Calculated properties

compound & symmetry & system & experimental value & theory & cell volume per atom [Å³/atom] \\
\hline
B₂Al₂NAs₃ & C2, monoclinic & - & - & r2SCAN & 14.8 \\
A15 V₃Pt & Pm3̄n, cubic & biaxially strained by +0.8% in the (001) plane & unstrained V3Pt (Pm-3n): volume = 13.89 Å³/atom (diffraction) & HSE06 & 13.7 \\